Computed values

* ScIn2P2As (P-6m2), at 3 GPa: PBE electronic DOS in a window of about ±0.2 eV centered on the Fermi energy 0.184 states/eV per atom
* face-centered cubic Co: r2SCAN average volume per atom 10.9 Å3/atom; vs measured: volume = 11.13 Å³/atom (291 K, diffraction)
* Si4C3Ge (P3m1, No. 156): r2SCAN calculated band gap 0.00 eV
* β-GaS (P63/mmc), -0.8% biaxial strain in the (0001) plane: HSE06@PBE calculated minimum vertical band gap 2.743 eV; vs measured: unstrained GaS (P63/mmc): smallest direct gap = 2.83 eV (single crystal, 298 K, peak position, possibly excitonic, reflection peak)
* Hf4Sn2SiGeO16 (P-4m2, No. 115), under uniaxial strain of +1.6% in the [110] direction, other dimensions fixed: SevenNet-l3i5 (machine-learned potential) E(ε) − E(0) 2.373 meV/atom, uniaxial stress σ (positive in tension) 3.806 GPa
* Hf2S2SeTe (P3m1, No. 156): r2SCAN (remark: doubtful: it includes the strain energy of another functional's geometry) heat of formation -1.29 eV per atom
* TiHfCN (P4/mmm, No. 123), under biaxial strain of +2.25% in the (001) plane, other dimensions fixed: PBE calculated band gap 0.00 eV
* cubic perovskite BaTiO3, P = 4 GPa, Imma starting structure: rigid-ion Morse (force field) average volume per atom 12.5 Å3/atom; vs measured: BaTiO3 (Pm-3m) at ambient pressure: volume = 12.89 Å³/atom (diffraction)
* TiNb3Al2C2 (P-3m1), -2% biaxial strain in the (0001) plane: PBEsol electronic DOS in a window of about ±0.4 eV centered on the Fermi energy 0.349 states/eV per atom
* Zr3GeO8 (I-42m, No. 121), +1.6% biaxial strain parallel to (001): PBE relative change in the (001) interplanar spacing -1.050 %
* Co6PtNi (P-6m2), +1.6% uniaxial strain along [0001]: LDA electronic DOS in a window of about ±0.2 eV centered on the Fermi energy 0.742 states/eV per atom, spin polarization around the Fermi energy -53.55 %, largest on-site spin moment 1.691 Bohr magnetons
* In2AlPSb2 (P3m1, No. 156): MACE-MPA-0 (machine-learned potential) bulk elastic modulus 49 GPa
* BaCa2F6 (P-3m1): PBE heat of formation -4.06 eV per atom
* rutile SnO2: PBEsol mass per unit volume 6.814 g cm⁻³, average nearest-neighbor distance ⟨d_NN⟩ 2.069 Å, unit-cell parameter a 4.776 Å, c lattice constant 3.221 Å, mean distance between the tin site and the 6 closest atoms 2.073 Å; vs measured: density = 6.85 g/cm³ (rutile), a = 4.73, c = 3.18 Å (cassiterite)
* zinc-blende AlP, -0.8% biaxial strain parallel to (110): GW (G0W0@LDA) calculated band gap 2.32 eV; vs measured: unstrained AlP (zincblende, F-43m): band gap = 2.45 eV (298 K, indirect)
* RhSn (P213): PBEsol (remark: doubtful) electronic DOS in a window of about ±0.2 eV centered on the Fermi energy 0.249 states/eV per atom